compound, symmetry, system, method, remark, ionization potential [eV], expt.
tetragonal zircon BiVO4, I41/amd, "(100) surface, 11.0 Å film", PBEsol, -, 7.4, -
Cd2Hg3STe4, Cm, "(010) face, 9.0 Å film", HSE06, -, 5.7, -
zirconium diselenide (ZrSe2), Pca2_1, "(100) face, 10.0 Å film", rev-vdW-DF2, -, 4.4, "ZrSe2 (P-3m1): ionisation energy = 6.12 eV (single crystal, (001) face, photoemission)"
calcium nitride (Ca3N2), P-3m1, "(10-11) face, 8.9 Å film", HSE06, -, 2.8, -
Cs2LiFeCl6, Fm-3m, "(110) surface, 7.1 Å film", PBEsol, not the ground state, 6.2, -
ScTaN2, P6_3/mmc, "(11-20) face, 6.1 Å film", r2SCAN, -, 3.5, -
SnI2O6F2, P2_1, "nanosheet, 2 layers", HSE06+D3, doubtful, 8.0, -
BaMnPtO6, P312, "(11-20) face, 5.1 Å film", BLYP, -, 5.6, -
Ga3N2P, P31m, "(10-10) surface, 5.1 Å film", PBEsol, -, 5.6, -
SbSeCl, R-3m, "nanosheet, 2 layers", LDA, -, 6.0, -
PdSnSe4, C2/m, "nanosheet, 2 layers", r2SCAN+D3(BJ), -, 5.8, -
SrCF, C2/m, "(010) face, 6.1 Å film", HSE06, -, 5.2, -
wurtzite-derived zinc titanium nitride, -, "(010) face, 16.2 Å film", HSE06, -, 5.1, -
AgP2VS6, -, "Mg_{P} defect in a sheet, 1 in 4", HSE06, not the ground state; doubtful, 6.4, -
HfPt2S3Se3, Cm, "nanosheet, 2 layers", rVV10, doubtful, 5.7, -
lanthanum diselenide (LaSe2), Immm, "(100) face, 8.6 Å film", TASK, -, 4.7, -
MgCdZnS3, P63mc, "(10-10) surface, 6.9 Å film", HSE06, -, 5.1, -
Ga5PAs4, Imm2, "(100) face, 6.0 Å film", LDA, -, 5.3, -
KNa2P, Pmmn, "(100) face, 9.8 Å film", HSE12, -, 3.4, -
platinum disulfide (PtS2), Pbca, "nanosheet, 4 layers", rev-vdW-DF2, -, 5.4, -
MgO, P63mc, "(11-20) surface, 8.1 Å film", LDA, -, 5.8, MgO (Fm-3m): ionisation energy = 9.1 eV (UPS)
MgCdSSe, Pmn2_1, "(100) face, 10.4 Å film", HSE06, -, 6.6, -
CsMnBiCl6, P312, "(11-20) face, 13.7 Å film", AM05, -, 5.7, -
Rb2LiRhH6, P-3m1, "(11-20) face, 8.9 Å film", HISS, -, 5.7, -